{"formula": "NiPtTe2 (nickel platinum telluride)", "sg": "P-3m1", "case": "lattice parameters set to PdPtTe2 values", "xc": "DFT-PBEsol", "electronic density of states near the Fermi level (within about 0.2 eV) [states/eV per atom]": 0.680, "Fermi velocity averaged over the Fermi surface [10⁵ m/s]": 4.719}
{"formula": "Ca-Al compound CaAl2", "sg": "Fd-3m", "case": "lattice parameters set to CaIr2 values", "xc": "PW91", "electronic density of states near the Fermi level (within about 0.2 eV) [states/eV per atom]": 0.446}
{"formula": "HfZr", "sg": "P-6m2", "case": "-4.5% biaxial strain in the (0001) plane", "xc": "DFT (r2SCAN)", "softest optical mode frequency at q = 0 (negative if unstable) [cm-1]": 80.46}
{"formula": "Se2Si", "sg": "I-42d", "xc": "DFT-PBE", "softest optical mode frequency at q = 0 (negative if unstable) [cm-1]": 62.31}
{"formula": "2H-SZn", "xc": "PET-OMAD-S (machine-learned potential)", "atomic volume [Å^3/atom]": 19.2, "lab value": "volume 19.81 Å³/atom (diffraction)"}
{"formula": "GeSiO4", "sg": "Cc", "case": "-2.4% biaxial strain in the (001) plane", "xc": "DFT (LDA)", "remark": "doubtful", "hole effective mass (harmonic mean over directions) [mₑ]": 3.838}
{"formula": "Au2BiGaO4 (gold bismuth gallium oxide)", "sg": "P-3m1", "xc": "DFT (r2SCAN)", "length of lattice vector a [angstrom]": 3.262, "cell length c [angstrom]": 12.80, "ρ [g/cm3]": 10.37, "average nearest-neighbor distance [angstrom]": 2.090}
{"formula": "InGaP2", "sg": "P3m1", "case": "-4.5% biaxial strain in the (0001) plane, other dimensions held", "xc": "DFT (r2SCAN)", "elastic strain energy [meV per atom]": 58.50, "mean biaxial stress (tension positive) [GPa]": -9.971}
{"formula": "CdHgZn3Te5", "sg": "Cm", "case": "+3% uniaxial strain along [001]", "xc": "DFT-PBEsol", "atomic volume [Å^3/atom]": 30.6}
{"formula": "Cd2Mg2S3Te", "sg": "Pmmm", "case": "external pressure of 4 GPa", "xc": "DFT (r2SCAN)", "distance from cadmium to the furthest atom in its first coordination sphere [angstrom]": 2.849, "(V − V_0)/V_0 [%]": -4.859}
{"formula": "Co-Fe compound Co3Fe", "sg": "Pm-3m", "xc": "SCAN", "electronic density of states near the Fermi level (within about 0.2 eV) [states/eV per atom]": 0.593, "Fermi velocity averaged over the Fermi surface [10⁵ m/s]": 4.810, "spin polarization ratio near the Fermi energy [%]": -58.58, "maximum site-projected spin moment [μB]": 2.889}
{"formula": "Ba2ZrTiS6", "sg": "P-3m1", "xc": "DFT-PBEsol", "formation enthalpy [eV per atom]": -1.79}
{"formula": "Pb2SnTiO6 (lead tin titanium oxide)", "sg": "P4mm", "xc": "DFT-PBE", "ρ [g/cm3]": 8.121, "average nearest-neighbor distance [angstrom]": 2.063, "length of lattice vector a [angstrom]": 5.663, "⟨d⟩ from the Sn site to its 5 NNs [angstrom]": 2.073}
{"formula": "NiSnI6", "sg": "R3", "xc": "DFT (LDA)", "elastic constant C33 [GPa]": 33.56, "elastic constant C44 [GPa]": 10.07, "polycrystalline Poisson's ratio ν (Hill average)": 0.273}
{"formula": "Br6K2Se", "sg": "Fm-3m", "case": "-1% uniaxial deformation along [110]", "xc": "DFT-PBE", "atomic volume [Å^3/atom]": 33.8, "lab value": "unstrained Br6K2Se (Fm-3m): volume 30.91 Å³/atom (diffraction)"}
{"formula": "AlBN2", "sg": "Amm2", "case": "at 4 GPa", "xc": "rev-vdW-DF2", "atomic volume [Å^3/atom]": 9.8}
{"formula": "C2SiZr", "sg": "P63mc", "xc": "r2SCAN+rVV10", "hole effective mass (harmonic mean over directions) [mₑ]": 0.906}
{"formula": "Ge4Mn3O12Sr", "sg": "Im-3", "xc": "PBE+U", "atomic volume [Å^3/atom]": 10.5}
{"formula": "FeInGaO4 (iron indium gallium oxide)", "sg": "R3m", "xc": "hybrid DFT (HSE06)", "remark": "not the ground state", "magnetic moment [Bohr magnetons per atom]": 0.60}
{"formula": "Mo3Mn3B4", "sg": "Pm", "xc": "DFT-PBE", "formation enthalpy [eV per atom]": -0.44}
{"formula": "K2BiNbO6 (potassium bismuth niobium oxide)", "sg": "Fm-3m", "xc": "DFT-PBE", "remark": "doubtful", "hole effective mass (harmonic mean over directions) [mₑ]": 1.448}
{"formula": "ordered InTe0.5S0.5", "sg": "Fmmm", "case": "-0.8% isotropic strain within the (001) plane", "xc": "DFT (r2SCAN)", "distance from tellurium to the furthest atom in its first coordination sphere [angstrom]": 2.808, "out-of-plane strain ε_⊥ for the (001) orientation [%]": 0.546}
{"formula": "TlAlO2 (thallium aluminum oxide)", "sg": "Fd-3m", "xc": "DFT (LDA)", "orientationally averaged electronic relative permittivity ε_r,∞": 5.411}
{"formula": "WS3 (tungsten sulfide)", "sg": "P4/mbm", "xc": "DFT-PBEsol", "ρ [g/cm3]": 3.688, "average nearest-neighbor distance [angstrom]": 2.166, "length of lattice vector a [angstrom]": 11.55, "cell length c [angstrom]": 3.778, "shortest W–X distance (X any atom) [angstrom]": 2.122}